Simulation summary

When C22H10Cl4N2 in P-1, no. 2 is calculated with sX-LDA, the calculated smallest direct gap is 1.692 eV. We ran PBEsol on Ca2HfS4 in Pbam, no. 55 and found that its volume is 21.9 Å³/atom. We ran LDA on BiIPb2 in R-3m, no. 166 and found that its energy of formation is -0.32 eV/atom. When 1T-zirconium(IV) telluride in P-3m1, no. 164 is calculated with rev-vdW-DF2, the volume is 29.9 Å³/atom. We ran SevenNet-l3i5 (machine-learned potential) on K2PbZn2S4 in C2/m (remark: without LO-TO splitting) and found that its top optical phonon is 298 cm-1. We ran PBEsol on Ag5Sn4 in I4/mmm, no. 139 and found that its density is 9.161 g/cm³, its mean distance to the nearest neighbour is 2.974 Å, its lattice constant a is 9.401 Å, its lattice constant c is 4.161 Å and its mean distance from the Sn site to its 12 nearest neighbours is 3.091 Å. When Fe3MoNb2 in R-3m, no. 166 is calculated with r2SCAN+rVV10, the energy of formation is 0.21 eV/atom. We ran LDA on chalcopyrite copper aluminum selenide in I-42d, no. 122 (+1.5% (100) biaxial strain) and found that its volume is 21.4 Å³/atom. In the lab, unstrained CuAlSe2 (I-42d) shows a volume of 21.54 Å³/atom (diffraction). When monoclinic BaBiO3 in C2/m (-1.5% biaxial strain in the (001) plane) is calculated with r2SCAN, the volume is 16.4 Å³/atom. Experiment gives unstrained BaBiO3 (C2/m) a volume of 16.35 Å³/atom (diffraction). When ordered In0.5Al0.5N in P-3m1, no. 164 is calculated with RPA@r2SCAN (remark: doubtful: it includes the strain energy of another functional's geometry), the energy of formation is -0.55 eV/atom. When Cd5Zn2Se2Te5 in R3m (+0.8% uniaxial strain along [0001]) is calculated with SevenNet-0 (machine-learned potential), the volume is 32.5 Å³/atom. When Ca4Hf3TiO11 in Pm is calculated with r2SCAN, the mean distance from the Ca site to its first shell of neighbours is 2.406 Å. We ran HSE12 on BiLa2Te2Y in Imm2, no. 44 (-1.2% uniaxial strain parallel to [001]) and found that its calculated band gap is 0.00 eV. When CeCoSb2 in P4/nmm, no. 129 (+0.8% (110) biaxial strain) is calculated with PET-OMat-S (machine-learned potential), the volume is 23.1 Å³/atom. We ran PBEsol on Ga2IrTi5 in I4/mmm, no. 139 and found that its elastic constant C33 is 185.5 GPa, its elastic constant C44 is 93.09 GPa, its Poisson's ratio (Hill average) is 0.304, its longitudinal speed of sound in a polycrystal is 5.584 km/s, its transverse speed of sound in a polycrystal is 2.961 km/s and its elastic Debye temperature is 398.3 K. We ran PBEsol on Mg3Cd2ZnTe6 in P-4m2 and found that its volume is 32.5 Å³/atom.